crystal & space group & case & method & remark & result & expt. \\
\hline
t-HfO$_{2}$ & - & under uniaxial strain of -0.8% in the [100] direction & MACE-MPA-0 (machine-learned potential) & - & volume 11.2 Å³ per atom & unstrained HfO2 (P21/c): volume 11.53 Å³/atom (diffraction) \\
tetragonal Ga$_{3}$AsSb$_{2}$ & I$\bar{4}$m2 & in the In$_{3}$AsSb$_{2}$ lattice & MACE-MPA-0 (machine-learned potential) & without LO-TO splitting & top optical phonon 175 cm⁻¹ & - \\
3C-SiC & F-43m & +4.5% biaxial strain in the (001) plane & DFT-PBEsol & - & energy relative to the unstrained cell 51.11 meV/atom; mean in-plane stress, positive in tension 16.66 GPa & - \\
rhombohedral gold lithium oxide (AuLi$_{7}$O$_{4}$) & R$\bar{3}$m & at 8 GPa & DFT-PBE & - & calculated band gap 2.85 eV & - \\